Simulation summary

When the BaNa2Se4Si (100) surface (space group No. 121) (3.7 Å thick film) is calculated with PET-OMat-S+D3(BJ) (machine-learned potential), the surface energy σ is 0.47 J/m2.
When a neutral vacant Po site (VPo) in Ag2Ga2PoSe3 (space group No. 5) (32-atom cell, chemical potentials of the pure elements) is calculated with HSE06 hybrid DFT, the defect formation enthalpy ΔHf is 1.64 eV.
We ran r2SCAN meta-GGA on the (100) surface of Fe2Pd8Sb (space group C2/m) (6.7 Å film) and found that its surface energy σ is 1.87 J/m2.
We ran HSE06 hybrid DFT on a vanadium-for-Cr substitution in Ti-Cr compound TiCr (space group No. 194) (1/18 substitution) (remark: doubtful: the cells may differ in a second way, such as a distortion that only some of them made, so their differences needn't come from the stated change) and found that its density of states N(E) averaged over approximately EF ± 0.4 eV is 0.834 states/eV per atom.
When cadmium monosulfide (space group No. 36) is calculated with Stillinger-Weber (force field), the volume is 24.8 Å^3/atom. In experiments on CdS (F-43m), the volume is 24.81 Å³/atom (diffraction).
When In substituting for Ga in Ag2Ga2SSe3 (space group C2) (1 in 8) is calculated with r2SCAN+rVV10, the calculated largest gap near EF is 0.974 eV and the calculated energy gap between occupied and unoccupied states is 0.974 eV.
When the (10-10) surface plane of Yb-Cu-Bi compound YbCuBi (space group No. 186) (4.0 Å thick film) is calculated with HSE06 hybrid DFT, the calculated direct band gap is 0.771 eV.
We ran r2SCAN+D3(BJ)-ATM on the F2Ra2Te (100) surface (space group No. 139) (8.9 Å thick film) and found that its ionization potential is 2.25 eV.